trigonal YIr₂O₆ (space group P3̄1m, #162) was studied in DFT-PBEsol (remark: not the ground state), where its density of states within about 0.2 eV of the Fermi energy equals 0.512 states/eV per atom, its DOS spin polarization near E_F equals 7.73 %, its G_Hill equals 49.78 GPa, its aggregate Young's modulus Y (VRH) equals 135.5 GPa, its elastic constant C11 equals 250.2 GPa and its elastic constant C12 equals 170.8 GPa. Within DFT-r2SCAN, the (10-10) surface of kotulskite (PdTe) (space group P63/mmc) (14.4 Å film) is found to have an average distance from each atom to its closest neighbor of 2.765 Å, a z_max − z_min of the slab's atomic positions of 13.05 Å and a minimum nearest-neighbour distance of 2.740 Å. A neutral boron interstitial in triclinic In₃S₄ (space group P1̄, #2) (35-atom cell, In-rich) was studied in DFT-PBEsol, where its energy of formation equals 1.69 eV. Within mBEEF, Cd substituting for Al in Fr2AlSb2 (space group C2/c) (1 in 6) (remark: doubtful: the average over energy may be far from the value at the Fermi level itself, and can even change the other way) is found to have a density of states within about 0.4 eV of the Fermi energy of 0.828 states/eV per atom. Within r²SCAN+rVV10, Ru substituting for Ir (site 1 of 2) in Sc4Ir3Ni (space group I4/mmm) (1 in 12) is found to have a density of states within about 0.4 eV of the Fermi energy of 0.394 states/eV per atom. A (112̄0)-oriented surface of hexagonal K₆AsBi (space group P6̄m2, #187) (14.9 Å film) was studied in DFT-PBEsol, where its surface formation energy equals 0.26 J m-2. Within BEEF-vdW, rhombohedral ordered Hf₀.₅Ti₀.₅C (space group R3m, #160) is found to have a density of states within about 0.4 eV of the Fermi energy of 0.161 states/eV per atom. A sheet of Ga2TeSe (space group P3m1) (3 layers) was studied in DFT (LDA), where its theoretical minimum vertical band gap equals 0.610 eV. Measurements on GaTe0.5Se0.5 (alloy, monoclinic, C2/m) find a band gap of 1.8 eV (nanostructure, photoluminescence). A (110)-oriented surface of tetragonal MgLa₃Al₂ (space group P4/mmm, #123) (5.3 Å film) was studied in WC (remark: doubtful: it includes the strain energy of another functional's geometry), where its surface formation energy equals 0.98 J m-2. A neutral Sc vacancy in LaScNi2Sn2 (space group C2/m) (24-atom cell) was studied in DFT-r2SCAN, where its average outward relaxation of the first-neighbor shell around the defect equals -0.037 Å and its largest displacement of a host atom equals 0.212 Å. Within DFT-r2SCAN, orthorhombic LaPdGaAl₂ (space group Imm2, #44) is found to have an E_f of -0.75 eV atom⁻¹. A (110)-oriented surface of tetragonal CoPtCu₂ (space group P4mm, #99) (3.8 Å film) was studied in MACE-MPA-0 (machine-learned potential), where its surface formation energy equals 1.72 J m-2. Within DFT-PBEsol, Ag2In2STe3 (space group C2) is found to have a G_Hill of 14.69 GPa, an aggregate Young's modulus Y (VRH) of 39.95 GPa, a ν (Hill average) of 0.359, a longitudinal acoustic velocity (polycrystalline average) of 3.377 km/s, a polycrystalline shear wave velocity of 1.582 km/s and a Θ_D (elastic) of 169.9 K. Within DFT-r2SCAN, orthorhombic Si₈C₇Ge (space group Pmm2, #25) is found to have an a-axis length of 3.140 Å, a b-axis lattice constant of 6.400 Å and a lattice constant c of 9.056 Å. Nb substituting for Zr in HfZrAsP (space group P63mc) (1 in 8) was studied in DFT-r2SCAN, where its ΔE_sub equals 1.45 eV. tetragonal Sc₄FeIn₃ (space group P4/mmm, #123) was studied in DFT-r2SCAN, where its theoretical band gap E_g equals 0.00 eV. hexagonal Mn₃Co (space group P6₃/mmc, #194) was studied in mBEEF, where its density of states within about 0.4 eV of the Fermi energy equals 1.099 states/eV per atom. Within DFT-PBEsol, a platinum atom occupying a nickel lattice site in orthorhombic Ir₂NiCu₂Al₃ (space group Cmm2, #35) (1 in 4) is found to have a ΔE_sub of -0.29 eV. cubic KAg₃ZrSe₄ (space group P4̄3m, #215) was studied in DFT-PBEsol, where its elastic constant C44 equals 0.49 GPa and its ν (Hill average) equals 0.453. A neutral Sn vacancy (site 1 of 3) in Pb5Sn3SeTe7 (space group Cm) (48-atom cell, from the pure elements) was studied in DFT-r2SCAN (remark: doubtful), where its energy of formation equals 1.04 eV. Within r²SCAN+rVV10, a neutral vacancy on the tungsten sublattice (next to 6 Se) in trigonal TaWSSe₃ (space group P3m1, #156) (36-atom cell) is found to have a density of states within about 0.4 eV of the Fermi energy of 0.550 states/eV per atom. Within DFT-PBEsol, a (110)-oriented surface of monoclinic La₈PtAu₂ (space group C2/m, #12) (10.0 Å film) is found to have a theoretical band gap E_g of 0.00 eV. monoclinic MgScSnN₃ (space group Cc, #9) was studied in DFT-HSE06, where its theoretical widest gap in the density of states around E_F equals 3.408 eV and its theoretical HOMO-LUMO energy gap ΔE_HL equals 3.408 eV. A (010)-oriented surface of orthorhombic Fe₂CoPt₃ (space group Cmmm, #65) (11.4 Å film) was studied in DFT-r2SCAN, where its density of states within about 0.2 eV of the Fermi energy equals 0.632 states/eV per atom, its DOS spin polarization near E_F equals -52.29 % and its largest single-site spin moment (m_max) equals 3.420 Bohr magnetons. Within DFT-r2SCAN, the (110) surface of TiMnIrGe (space group F-43m) (6.3 Å film) (remark: doubtful: it includes the strain energy of another functional's geometry) is found to have a surface formation energy of 1.59 J m-2. Within DFT-HSE06, a film with its surfaces parallel to the (001) planes of CoNi₂Al₂ (about 7 Å thick (on the ordered crystal's own axes)) is found to have a vacuum work function of 4.74 eV. A two-dimensional crystal of monoclinic Sn₃Ge₂S₂Se₈ (space group Cm, #8) (1 layer) was studied in TASK, where its theoretical band gap E_g equals 1.04 eV. cubic Cu₃CaYS₄ (space group P4̄3m, #215) was studied in DFT-PBEsol, where its atomic volume equals 21.6 Å3/atom. A (0001)-oriented surface of rhombohedral Pd (palladium) (space group R3̄m, #166) (13.6 Å film) was studied in rVV10, where its vacuum work function equals 5.52 eV. As measured, Pd (Fm-3m) has a work function of 4.97 eV (after 1000 h outgassing at 900 K, photoelectric). orthorhombic CsRbAuP (space group Ama2, #40) was studied in r²SCAN+D4, where its m_h* (harmonic average over directions) equals 1.432 m₀. Within SG4, a neutral lanthanum-on-calcium antisite in tetragonal Ca₂La₄As₃N₂ (space group I4/mmm, #139) (33-atom cell) is found to have a density of states within about 0.4 eV of the Fermi energy of 0.266 states/eV per atom. Within DFT-HSE06, the (010) surface of Ag5SnSe6 (space group C2/m) (5.8 Å film) is found to have a density of states within about 0.2 eV of the Fermi energy of 0.320 states/eV per atom.